Computed values

According to DFT (PBEsol), PdSi2Ti [Pmc2_1] has a density of states within about 0.2 eV of the Fermi level of 0.430 states/eV per atom.
When MoSSe (P3m1) is measured, the optical gap is 1.78 eV (film, 1 layer, 0 K, photoluminescence of the neutral exciton). At the DFT-LDA level, MoSSe [P-6m2] shows a calculated widest gap near the Fermi level of 0.646 eV and a calculated gap between filled and empty levels of 0.646 eV.